Li3MgCd2Te3Br3 (Pmn2_1, No. 31), Se_Br defect by r²SCAN, against HSE06's band edges → depth of the impurity acceptor level above the top of the valence band 0.22 eV, distance of the deepest charge transition level from the closer band edge 0.22 eV
Sc4SnO(20-1) (C2/c, No. 15) by r2SCAN → workfunction 3.8 eV
La6Mg5Be7P6N24 (P1, No. 1) by an estimate of Ce³⁺'s light (r²SCAN+U ΔSCF and a learned potential's force constants) → estimated ΔE_Stokes(Ce³⁺) 0.31 eV, predicted full width at half maximum of each of the two Ce³⁺ emission sub-bands at 300 K 240 meV
W2AlSi3(001) (P4mm, No. 99) by the study of adsorption in HSE06 (starting from r²SCAN's structures) → E_ads(H) from HSE06 -0.83 eV, E_ads(N) from HSE06 -1.80 eV, difference in adsorption energies (H minus N) at the HSE06 level 0.97 eV